Calculated properties

monoclinic Sc3AlCrN5 in #13 was studied in r²SCAN, where its volume per atom equals 10.2 Å³ per atom.
monoclinic BiSi2Se6 in #4 was studied in r²SCAN+rVV10, where its volume per atom equals 28.2 Å³ per atom.
tetragonal LiAlO2 in #122 was studied in r²SCANh, where its volume per atom equals 10.0 Å³ per atom. In the lab, LiAlO2 (P41212) shows a volume of 10.52 Å³/atom (diffraction).
Within r²SCAN+rVV10, SrCaAg2Bi2 in P21/m is found to have a volume per atom of 27.8 Å³ per atom.
trigonal GaSn3As5 in #156 was studied in r²SCAN+rVV10, where its volume per atom equals 24.2 Å³ per atom.
tetragonal Mn2TaO6 in #102 was studied in r²SCAN, where its volume per atom equals 10.4 Å³ per atom.
monoclinic Ga2Sn2O5 in #14 was studied in r²SCAN+rVV10, where its volume per atom equals 13.3 Å³ per atom.
Within r²SCAN, Ba4CuO4 in Cm is found to have a volume per atom of 21.5 Å³ per atom.
Within r²SCAN+rVV10, rhombohedral CuCoSe2 in #160 is found to have a volume per atom of 20.1 Å³ per atom.
Within r²SCAN, FeB2 in R-3m is found to have a volume per atom of 7.8 Å³ per atom. Measurements on FeB2 (P6/mmm) find a volume of 8.12 Å³/atom (diffraction).
monoclinic Ti2NbO5 in #5 was studied in r²SCAN+U, where its volume per atom equals 11.4 Å³ per atom.
tetragonal Na4CrF6 in #123 was studied in r²SCAN+U, where its volume per atom equals 16.7 Å³ per atom.